| compound | space group | system | method | remark | result | expt. |
|---|---|---|---|---|---|---|
| Fe3LiC | Pm-3m | - | PBEsol | - | volume per atom 10.4 Å3/atom | - |
| Ga7InSe5S3 | P3m1 | - | GLLB-SC | - | electron effective mass m* 0.20 m₀ | - |
| GdKSSe | R3m | lattice parameters set to KLaSSe values | PBEsol | - | average nearest-neighbor distance ⟨dNN⟩ 2.986 Å; mean bond length between the Gd site and its 6 nearest neighbours 2.886 Å | - |
| GeSiC | I41md | - | PET-MAD-S 1.6 (machine-learned potential) | - | ΔHf 0.36 eV/atom | - |
| carbon ditelluride | Cmce | - | LDA | - | theoretical band-gap energy 0.94 eV | - |
| tin dioxide | - | isolated sheet | optB88-vdW | - | electron effective mass m* 0.33 m₀ | - |
| Mn4HgGaC2 | P-6m2 | - | MACE-MPA-0 (machine-learned potential) | - | volume per atom 11.9 Å3/atom | - |
| carbon diselenide | P42/mnm | pressurized to 1.5 GPa | PET-OMat-S+D3(BJ) (machine-learned potential) | - | volume per atom 25.7 Å3/atom | - |
| Au2Pd7 | P-31m | - | PBEsol | - | lowest zone-centre optic mode frequency (negative when imaginary) 75.01 cm^-1 | - |
| MnAu2SiSe4 | I-42m | - | r²SCAN | - | volume per atom 24.4 Å3/atom | - |
| BaAgNiAl5 | C2/m | +1.5% uniaxial strain along [010], other dimensions held | LDA | - | near-Fermi-level density of states (DOS, window half-width ≈ 0.4 eV) 0.329 states/eV per atom | - |
| CoIr2Zr | P4/mmm | biaxial ε∥ = -2.4%, (100) plane | HSE06 | - | near-Fermi-level density of states (DOS, window half-width ≈ 0.2 eV) 0.465 states/eV per atom; Fermi-surface average of vF 5.944 10⁵ m/s; energy relative to the unstrained structure 25.24 meV per atom; average in-plane stress (tensile positive) -12.14 GPa | - |
| WMgSe4 | P2/c | - | r2SCAN+rVV10 | - | near-Fermi-level density of states (DOS, window half-width ≈ 0.4 eV) 0.235 states/eV per atom | - |
| CaMg2Ge2 | I4/mmm | - | PBEsol | - | bulk modulus B0 52 GPa | - |
| Ni3CoTi4Si4 | Pm | - | optB88-vdW | - | near-Fermi-level density of states (DOS, window half-width ≈ 0.4 eV) 0.666 states/eV per atom | - |
| Sb2InSn | P4/mmm | biaxial ε∥ = -2%, (001) plane | r²SCAN | - | lattice parameter along the a axis 4.228 Å; cell length c 6.161 Å; mass density 7.193 g/cc; average nearest-neighbor distance ⟨dNN⟩ 2.989 Å; min. In–1NN distance 2.989 Å; longest In bond length in the first coordination shell 3.081 Å | - |
| Mo2VS6 | C2/m | - | rev-vdW-DF2 | - | volume per atom 17.9 Å3/atom | - |
| AgS2TaO7 | Cmcm | biaxial ε∥ = -1.6%, (100) plane | HSE06+D3(BJ) | - | theoretical direct gap Eg,dir 3.544 eV | - |
| La2CdPtO6 | R-3 | +2.4% uniaxial strain along [1-100], other dimensions held | GW (G0W0 from r2SCAN) | - | theoretical band-gap energy 3.30 eV | - |
| Co6BaAs2 | P4/mmm | - | BEEF-vdW | doubtful | ΔHf -0.22 eV/atom | - |
| CdNaF3 | Pm-3m | - | PBEsol | - | Voigt–Reuss–Hill shear modulus 18.58 GPa; Hill-averaged Young's modulus 50.81 GPa; C11 127.3 GPa; C12 32.24 GPa; C44 8.70 GPa | - |
| C30H18 | C2/c | at 4 GPa | HSE06+D3 | - | lattice parameter along the a axis 20.92 Å; unit-cell parameter b 5.016 Å; cell length c 15.74 Å; mass density 1.528 g/cc; average nearest-neighbor distance ⟨dNN⟩ 1.144 Å; min. H–1NN distance 1.077 Å | C30H18 (C2/c): a = 22.535, b = 5.356, c = 16.749 Å (173.15 K, X-ray diffraction, on the paper's own axes) |
| Mg3WPt12 | P4/mmm | - | EAM (force field) | without LO-TO splitting | ω_max(Γ) 379 cm^-1 | - |
| Cd2Pb4Te5Se | C2/m | biaxial ε∥ = -3%, (001) plane | SevenNet-l3i5 (machine-learned potential) | - | energy relative to the unstrained structure 10.12 meV per atom; average in-plane stress (tensile positive) -1.716 GPa | - |